| Formula | Symmetry | Case | Theory | Result | lab value |
|---|---|---|---|---|---|
| Ag$_2$TeS$_3$(010) surface | Cc, No. 9 | 11.4 Å thick film | HSE06 | calculated smallest direct gap 2.654 eV | - |
| In2Ga3P2Sb3 | Cm | (010) surface, 4.2 Å film | HSE06 | calculated smallest direct gap 2.205 eV | - |
| Li$_4$UO$_5$(110) surface | I4/m, No. 87 | 18.9 Å thick film | sX-LDA | calculated smallest direct gap 3.752 eV | - |
| Zn$_2$GaPN$_4$ | I-4, No. 82 | - | HSEsol | calculated smallest direct gap 4.373 eV; hole mass (harmonic mean over directions) 0.978 m_e | - |
| cesium tin(IV) chloride (Cs$_2$SnCl$_6$) | P-3m1, No. 164 | (10-10) slab, 12.5 Å thick film | HSE06 | calculated smallest direct gap 4.264 eV | bulk Cs2SnCl6 (vacancy-ordered double perovskite, Fm-3m): band gap = 3.9 eV |
| Sc$_2$BiSbO$_8$(010) surface | Cmmm, No. 65 | 10.4 Å thick film | LDA | calculated smallest direct gap 0.479 eV | - |
| Ba$_4$N$_2$HBr | R-3m, No. 166 | - | HISS | calculated smallest direct gap 2.369 eV; hole mass (harmonic mean over directions) 1.478 m_e | - |
| Rb$_2$CdO$_2$(010) surface | Pbcn, No. 60 | 9.5 Å thick film | PBEsol | calculated smallest direct gap 1.007 eV | - |
| Hf$_5$SSe$_8$Te | Cm, No. 8 | sheet, number of layers: 2 | LDA | calculated smallest direct gap 0.893 eV | - |
| K$_4$NaAt$_5$(11-20) surface | R-3m, No. 166 | 10.0 Å thick film | PBEsol | calculated smallest direct gap 2.771 eV | - |
| Hf$_3$Zr$_2$S$_5$Se$_5$ | Cm, No. 8 | - | HSE06+D3(BJ) | calculated smallest direct gap 1.391 eV; hole mass (harmonic mean over directions) 0.304 m_e | - |
| In$_3$Al$_2$Sb$_5$(100) surface | I-4m2, No. 119 | 9.0 Å thick film | HSE06 | calculated smallest direct gap 1.361 eV | - |
| Cd$_4$HgSeTe$_4$(010) surface | Cm, No. 8 | 4.5 Å thick film | TM | calculated smallest direct gap 1.941 eV | - |
| MgCd$_2$SSe$_2$(100) surface | Cmc2$_1$, No. 36 | 6.3 Å thick film | HSE06 | calculated smallest direct gap 3.179 eV | - |
| Ca$_2$AlTaO$_6$(010) surface | P2$_1$/c, No. 14 | 5.4 Å thick film | r²SCAN+rVV10 | calculated smallest direct gap 3.800 eV | - |
| Ra$_2$AsI(11-20) surface | R-3m, No. 166 | 9.8 Å thick film | HSE06 | calculated smallest direct gap 1.353 eV | - |
| KSnH(100) surface | Ama2, No. 40 | 11.7 Å thick film | HSE06 | calculated smallest direct gap 0.713 eV | - |
| Mg$_2$ZnN$_2$(110) surface | I4/mmm, No. 139 | 6.6 Å thick film | HSE06 | calculated smallest direct gap 2.018 eV | - |
| lead hafnate (PbHfO$_3$) | P2$_1$/m, No. 11 | (010) slab, 6.9 Å thick film | HSEsol | calculated smallest direct gap 4.189 eV | bulk PbHfO3 (perovskite, Pbam): band gap = 3.4 eV (optical measurement) |
| tungsten dinitride (WN$_2$) | P6$_4$22, No. 181 | (10-11) slab, 15.8 Å thick film | HSE06 | calculated smallest direct gap 0.949 eV | - |
| RbBaBr$_3$ | Pmmn, No. 59 | - | HSE12s | calculated smallest direct gap 5.340 eV | - |
| Hf$_4$ZrSe$_{10}$ | C2/m, No. 12 | sheet, number of layers: 2 | rev-vdW-DF2 | calculated smallest direct gap 0.913 eV | - |
| bismuth niobate (BiNbO$_4$) | Cmc2$_1$, No. 36 | (110) slab, 3.8 Å thick film | r2SCAN | calculated smallest direct gap 3.558 eV | bulk BiNbO4 (P-1): band gap = 3.36 eV (powder, diffuse reflectance) |
| Zr$_2$TiO$_6$ | P4$_2$/mnm, No. 136 | - | r²SCAN-L | calculated smallest direct gap 2.774 eV | - |